Computed values

crystal & space group & system & theory & remark & result & experiment \\
\hline
SrCaAu$_{2}$Sn$_{2}$ & P$\bar{3}$m1, #164 & - & BEEF-vdW & - & density of states within about 0.2 eV of the Fermi level 0.366 states/eV per atom & - \\
Zn$_{8}$AgAu & P2/m, #10 & - & SevenNet-l3i5 (machine-learned potential) & - & volume 15.9 Å³/atom & - \\
IrGa$_{2}$ & Fm$\bar{3}$m, #225 & - & SevenNet-0 (machine-learned potential) & - & elastic constant C11 126.1 GPa; elastic constant C12 136.2 GPa; elastic constant C44 12.03 GPa & - \\
8H-SiC & - & -3% uniaxial strain along [1-100] & DFT (r2SCAN) & - & volume 10.1 Å³/atom & unstrained SiC (8-layer polytype, P63mc): volume = 10.34 Å³/atom (diffraction) \\
Ca6Sn2O & Fm-3m & - & vdW-DF-cx & doubtful: the gap is so narrow that the bands may be inverted & hole mass (harmonic mean over directions) 0.377 m_e & - \\
Sc4Ag4AlIn3 & Imm2 & - & DFT (PBEsol) & doubtful: it relaxed to a cell whose proportions differ from the given one's by over 8% & formation energy -0.39 eV/atom & - \\
YCu$_{4}$Al & F$\bar{4}$3m, #216 & - & DFT (PBEsol) & - & volume 14.4 Å³/atom & - \\
Na$_{3}$Ag$_{2}$AuC$_{6}$ & C2/m, #12 & - & MACE-MPA-0 (machine-learned potential) & - & shear modulus (Hill average) 17.12 GPa; Young's modulus (Hill average) 44.89 GPa; highest zone-centre vibration of the computed cell 1939 cm⁻¹; energy of mixing from NaAgC2 and NaAuC2 in the P4/mmm structure -0.125 meV/atom; Poisson's ratio (Hill average) 0.311; longitudinal speed of sound in a polycrystal 3.946 km/s & - \\
MgCdHg2Se4 & I-42m & +1.6% uniaxial strain along [100], other dimensions held & DFT (r2SCAN) & - & energy relative to the unstrained cell 1.406 meV/atom; uniaxial stress, positive in tension 0.976 GPa & - \\
Cu$_{2}$Ag$_{2}$SnSb & P4mm, #99 & - & MACE-MPA-0 (machine-learned potential) & - & volume 18.7 Å³/atom & - \\
Zr$_{3}$Nb$_{2}$WN$_{6}$ & P3m1, #156 & - & DFT (PBEsol) & - & lowest optical phonon at the zone centre (negative if imaginary) 60.77 cm⁻¹; resistivity from phonons at 300 K (in the basal plane) 58.88 μΩ cm; resistivity from phonons at 300 K (along c) 141.5 μΩ cm; electron-phonon coupling constant λ 0.544; electrons' mean free path at 300 K 2.890 nm & - \\
CaSn$_{2}$ & Cmcm, #63 & - & AM05 & doubtful: it includes the strain energy of another functional's geometry & formation energy -0.46 eV/atom & - \\